First-principles data

We ran r²SCAN shifted to the HSE06 gap on Bi4Si3O12 [I-43d, #220] and found that its static index of refraction (electronic only) is 1.96, its optical dielectric constant is 3.84, its refractive index n (λ = 589 nm) is 2.00, its Vd is 33, its threshold energy for direct absorption of 1 per micrometer is 5.40 eV and its calculated excess of the optical onset over the energy gap is 0.07 eV. When Bi4Si3O12 (I-43d) is measured, the refractive index is 2.05 (at 589 nm).

When Ge3TeSe2 [P21/m, #11] is calculated with r²SCAN+rVV10, the hole effective mass along the a axis is 0.36 mₑ, the mh* along b is 0.66 mₑ and the mh* (⊥ ab plane) is 8.9 mₑ.

We ran r2SCAN meta-GGA on Sn4Cu3IrSr2 [P-4m2, #115] and found that its heat of formation is -0.37 eV/atom.

When RuRhO4 [P21/c, #14] is calculated with r2SCAN meta-GGA, the stiffness matrix element C44 is 151 GPa, the stiffness matrix element C55 is 125 GPa, the stiffness matrix element C66 is 187 GPa, the stiffness matrix element C15 is 56.8 GPa, the stiffness matrix element C25 is -30.3 GPa and the stiffness matrix element C35 is 62.4 GPa.

We ran r2SCAN meta-GGA on Zr5Si2Sb2 [Cmce, #64] and found that its worst-axis ρ0λ is 48.8 ×10⁻¹⁶ Ω m².

When Pt5Co [C2/m, #12] is calculated with r2SCAN meta-GGA, the magnetic moment on the cobalt atom is 2.32 μ_B.

We ran r2SCAN meta-GGA on MgAg6In [P4/mmm] and found that its ε1 at 633 nm is -12 and its imaginary dielectric function ε2(633 nm) is 7.6.

When Ca5Si2Te2 [Cmce, #64] is calculated with r²SCAN+rVV10, the effective mass of holes in the c direction is 2.3 mₑ, the mh* along b is 2.7 mₑ and the hole effective mass along the a axis is 11 mₑ.

We ran r2SCAN meta-GGA on SnNi2Ba [R-3m, #166] and found that its CIE L* is 75, its a* coordinate in CIELAB color space is -2, its b* value is 5 and its chroma (C*ab) is 6.

When YBO3 [R-3c, #167] is calculated with r2SCAN meta-GGA, the conduction-band density-of-states effective mass is 2.4 mₑ, the CB effective density of states at room temperature is 9.6e+19 cm⁻³, the energy separation to the next conduction band is 0.42 eV, the hole effective mass mp* is 2.1 mₑ, the mdh* is 5.3 mₑ and the effective density of states in the valence band at room temperature is 3.1e+20 cm⁻³.

When Co2NbB [P21/c, #14] is calculated with r2SCAN meta-GGA, the average Bader volume of Nb is 12.2 Å^3, the average Bader volume of Co is 11.1 Å^3 and the average Bader volume of B is 8.6 Å^3.

When Ti2ICl5 [Amm2, #38] is calculated with r²SCAN+U+rVV10, the calculated E_gap is 1.52 eV.